Within PET-MAD-S 1.6 (machine-learned potential), ordered Hf0.25Zr0.5Ti0.25O2 (space group I-42m, #121) (+1.6% uniaxial strain along [001]) is found to have an atomic volume of 11.1 Å³/atom.
InCuPt2 (space group P4/mmm, #123) (+2% uniaxial strain along [100]) was studied in PET-OMat-S (machine-learned potential), where its atomic volume equals 15.9 Å³/atom.
Within SevenNet-0 (machine-learned potential), cubic NbCsO3 is found to have an atomic volume of 14.5 Å³/atom. Measurements on NbCsO3 (P21/c) find a volume of 18.67 Å³/atom (diffraction).
Within GGA-PBEsol, MgSr2TeO6 (space group P4/mmm) (at 6 GPa) is found to have an atomic volume of 12.3 Å³/atom.
Ga6N5P (space group Cm) (+4.5% biaxial strain in the (001) plane) was studied in GFN1-xTB (tight binding), where its atomic volume equals 15.3 Å³/atom.
Zr2Lu2O7 pyrochlore was studied in GGA-PBEsol, where its atomic volume equals 12.6 Å³/atom.
Within MACE-MPA-0 (machine-learned potential), Ga2Ag3Ni3 (space group Pmmm, #47) is found to have an atomic volume of 14.3 Å³/atom.
Co4B3 (space group C2/c, #15) (+1.5% uniaxial strain along [010]) was studied in PET-OMat-S (machine-learned potential), where its atomic volume equals 8.3 Å³/atom.
Within DFT-LDA, PdFe (space group Pm-3m, #221) (remark: not the ground state) is found to have an atomic volume of 13.0 Å³/atom.
ordered Ge0.25Si0.75O2 (space group C2, #5) (+0.5% biaxial strain in the (001) plane) was studied in rigid-ion Morse (force field), where its atomic volume equals 14.7 Å³/atom.
Within GGA-PBEsol, inverse perovskite SnSr3O is found to have an atomic volume of 26.5 Å³/atom.
Within GGA-PBE, B2 ScMg (space group Pm-3m) is found to have an atomic volume of 23.3 Å³/atom.